Q: What does PBE give for the (11-20) surface of CuPt-ordered Ga2AsSb (R3m) (4.2 Å film)?
A: The electron affinity is 3.83 eV.

Q: What does LDA give for the (001) face of cristobalite SiO₂ (P4₁2₁2) (6.9 Å thick film)?
A: The electron affinity is 4.61 eV.
Experimentally, SiO2 (amorphous) has an electron affinity of 0.9 eV (298 K).

Task: estimate the LDA result for a nanosheet of trigonal SiH (P-3m1) (3-layer-thick film).
Answer: electron affinity 3.29 eV

Task: estimate the HSE06@PBE result for the (100) face of beta-Ga₂O₃ (C2/m) (12.1 Å thick film).
Answer: electron affinity 4.75 eV
In the lab, it shows an electron affinity of 4 eV (single crystal, (100) face, photoemission spectroscopy).

Task: estimate the PBE result for the (10-10) face of 2H-GaAs (13.8 Å thick film).
Answer: electron affinity 4.01 eV
Experimentally, GaAs (F-43m) has an electron affinity of 4.07 eV (p-type).

Task: estimate the HSE06 result for the (110) surface of NaH (Fm-3m) (11.9 Å film).
Answer: electron affinity 1.07 eV

Task: estimate the PBEsol+D3 result for the (11-20) face of trigonal magnesium cadmium zinc oxide Mg₂CdZnO₄ (P3m1) (5.1 Å thick film).
Answer: electron affinity 3.66 eV

Task: estimate the HSEsol result for the (110) surface of MgCdZn2O4 (Amm2) (7.7 Å film).
Answer: electron affinity 4.29 eV

Task: estimate the PBE result for the (110) surface of zinc-blende ZnS (F-43m) (3.9 Å film).
Answer: electron affinity 3.32 eV
In experiments on it, the electron affinity is 3.8 eV ((110) face, photoemission ionisation energy minus band gap).

Task: estimate the PBEsol result for the (001) surface of diamond-cubic Ge (Fd-3m) (5.7 Å film, hydrogen-capped).
Answer: electron affinity 3.27 eV

Task: estimate the SCAN result for the (10-10) face of trigonal Al₆SbAs₅ (P31m) (12.2 Å thick film).
Answer: electron affinity 3.85 eV

Task: estimate the PBE result for the (11-20) face of trigonal ZnSiN₂ (P3m1) (13.8 Å thick film).
Answer: electron affinity 4.08 eV